First-principles data

| Compound | Symmetry | System | experimental value | Theory | Remark | Result |
|---|---|---|---|---|---|---|
| tetragonal Hf$_3$VCo$_4$ | P4/mmm | +2% biaxial strain in the (001) plane | - | PBEsol | - | near-Fermi-level density of states (DOS, window half-width ≈ 0.2 eV) 1.096 states/eV per atom; spin polarization near E$_F$ 10.70 %; maximum local spin moment 0.916 μB; strain energy per atom 8.353 meV/atom; mean in-plane stress σ$_∥$ (positive = tensile) 4.627 GPa |
| monoclinic Cu$_{13}$Co$_2$ | C2/m | - | - | r2SCAN | - | density ρ 9.091 g/cm³; mean nearest-neighbor separation 2.526 Å; lattice constant a 10.73 Å; lattice parameter b 3.595 Å; c 9.116 Å; conventional unit-cell parameter β 101.3 deg |
| RaAgSF | P4/nmm | -1.5% uniaxial strain along [001] | - | r2SCAN | - | electron effective mass m* 0.31 mₑ |
| tetragonal PbCdSn$_2$Se$_4$ | I4/mmm | on the lattice of PbCdSn2S4 | - | SCAN | - | near-Fermi-level density of states (DOS, window half-width ≈ 0.2 eV) 0.065 states/eV per atom |
| Hf6CoSe2 | P-62m | - | - | r2SCAN+rVV10 | - | cell volume per atom 18.4 Å³ per atom |
| tetragonal Na$_4$UO$_5$ | I4/m | - | a = 7.549, c = 4.637 Å (300 K, powder X-ray diffraction) | r2SCAN | - | density ρ 5.242 g/cm³; mean nearest-neighbor separation 2.175 Å; lattice constant a 7.488 Å; c 4.633 Å; mean distance d$_{avg}$ of the 6 nearest atoms from the Na site 2.427 Å |
| Mo4Au3O12 | Im-3 | - | - | HSE06 | - | calculated bandgap 0.00 eV |
| scheelite-type SrMoO4 | I41/a | at 16 GPa | SrMoO4 (I41/a) at ambient pressure: volume 14.64 Å³/atom (298 K, diffraction) | vdW-DF2 | - | cell volume per atom 13.3 Å³ per atom |
| tetragonal NiPdAuZn$_3$ | I4/mmm | -0.75% biaxial strain in the (110) plane | - | r2SCAN | - | lattice constant a 3.968 Å; c 20.77 Å; density ρ 11.34 g/cm³; mean nearest-neighbor separation 2.588 Å; shortest Zn–neighbor distance in the first coordination shell 2.483 Å; maximum first-shell Zn–neighbour separation r$_{max}$ 2.985 Å |
| trigonal Te$_2$Se | P$\bar{3}$m1 | - | - | RPA@r2SCAN | - | ΔH$_f$ 0.12 eV per atom |
| BaLa2Hg4 | Immm | on the lattice of BaSr2Hg4 | - | HSE06 | - | calculated bandgap 0.00 eV |
| orthorhombic TaV$_3$Ir$_2$Co$_4$ | Pmc2$_1$ | - | - | r2SCAN | - | near-Fermi-level density of states (DOS, window half-width ≈ 0.4 eV) 0.874 states/eV per atom |
| V6WCr | P4/mmm | - | - | LDA | - | near-Fermi-level density of states (DOS, window half-width ≈ 0.2 eV) 1.435 states/eV per atom |
| trigonal CoCu$_5$Al$_4$ | P3m1 | - | - | PBEsol | - | magnetic moment 0.18 μB per atom |
| rhombohedral La$_2$Rh$_3$Al | R$\bar{3}$m | - | - | PBEsol+DMFT | - | maximum PM-phase persistent d-shell moment 0.007 μB; largest instantaneous d-shell magnetic moment 1.186 μB; quasiparticle mass renormalization 1.057 |
| rhombohedral Cr$_6$AgSe$_8$ | R$\bar{3}$ | on the lattice of Mo6AgSe8 | - | PBEsol | - | near-Fermi-level density of states (DOS, window half-width ≈ 0.4 eV) 0.622 states/eV per atom |
| Au4TeSeS6 | P1 | - | - | PBEsol | - | electron effective mass m* 0.94 mₑ |
| HfZr3Sb2P2 | P3m1 | -1% biaxial strain in the (10-10) plane | - | HSE12s+SOC | - | calculated bandgap 0.00 eV |
| monoclinic Pd$_2$Co$_8$Ni | C2/m | - | - | HSE06 | doubtful: it includes the strain energy of another functional's geometry | ΔH$_f$ -0.13 eV per atom |
| rhombohedral Ni$_2$CuSn$_4$ | R$\bar{3}$m | +2% biaxial strain in the (0001) plane | - | OFR2 | - | near-Fermi-level density of states (DOS, window half-width ≈ 0.2 eV) 0.362 states/eV per atom |
| tetragonal Ru$_8$Ag | I4/mmm | - | - | r2SCAN | - | magnetic moment 0.64 μB per atom |
| tetragonal Ir$_8$Ni | I4/mmm | -0.75% uniaxial strain along [100] | - | r2SCAN+rVV10 | - | near-Fermi-level density of states (DOS, window half-width ≈ 0.2 eV) 1.036 states/eV per atom |
| tetragonal Ni$_3$Cd | I4/mmm | on the lattice of Ni3Ga | - | r2SCAN+SOC | - | near-Fermi-level density of states (DOS, window half-width ≈ 0.2 eV) 0.966 states/eV per atom; maximum local spin moment 0.567 μB; largest orbital moment magnitude on any atom 0.058 μB |
| tetragonal IrPdGe | P4/nmm | +2% biaxial strain in the (100) plane, other dimensions held | - | PBEsol | - | near-Fermi-level density of states (DOS, window half-width ≈ 0.2 eV) 0.692 states/eV per atom; strain energy per atom 15.47 meV/atom; mean in-plane stress σ$_∥$ (positive = tensile) 7.758 GPa |